When BaSrFeBiO6 in F-43m (at 2 GPa) is calculated with DFT-PBEsol (remark: not the ground state), the volume is 13 Å³/atom.

We ran SevenNet-0+D3(BJ) (machine-learned potential) on Be3ZnO3Se in Pm (uniaxially strained by -1.5% along [100]) and found that its volume is 11 Å³/atom.

We ran PET-MAD-S 1.6 (machine-learned potential) on AgInSn in Cm (+2% biaxial strain in the (010) plane) (remark: doubtful) and found that its volume is 23 Å³/atom.

When Se5S in P1 (uniaxially strained by -1% along [001]) is calculated with r2SCAN+D3(BJ), the volume is 27 Å³/atom.

When Mg3ZnTe4 in P-43m is calculated with DFT (LDA), the volume is 31 Å³/atom.

When pyrophanite (MnTiO3) is calculated with rigid-ion Morse (force field) (remark: not the ground state), the volume is 11 Å³/atom. When it is measured, the volume is 10.89 Å³/atom (diffraction).

When CoAg3 in Pmmm is calculated with EAM (force field), the volume is 16 Å³/atom.

We ran PBE+D3(BJ) on AgCuF2 in P4/mmm and found that its volume is 14 Å³/atom.

We ran EAM (force field) on Au in Fm-3m (-0.75% biaxial strain in the (001) plane) and found that its volume is 17 Å³/atom. In the lab, unstrained Au (Fm-3m) shows a volume of 16.96 Å³/atom (diffraction).

When InGa7P8 in P3m1 (+2% biaxial strain in the (0001) plane) is calculated with GFN1-xTB (tight binding), the volume is 24 Å³/atom.

We ran DFT-PBE on Cd4SnS3Te2 in I4mm (at 1.5 GPa) and found that its volume is 24 Å³/atom.

When GaAlSe3 in Cm is calculated with DFT-PBEsol, the volume is 22 Å³/atom.

When rhombohedral Sb in R-3m is calculated with PET-OMat-S (machine-learned potential), the volume is 32 Å³/atom. Experiment gives it a volume of 30.20 Å³/atom (diffraction).

When AuTlSeTe in P3m1 (pressurized to 2 GPa) is calculated with PET-OMat-S (machine-learned potential), the volume is 31 Å³/atom.

We ran PBE+D3(BJ) on NbWS3Se in P3m1 (under biaxial strain of -1% in the (0001) plane) and found that its volume is 18 Å³/atom.

We ran DFT-PBEsol on BaSrHf2O6 in P4/mmm (uniaxially strained by +2% along [001]) and found that its volume is 14 Å³/atom.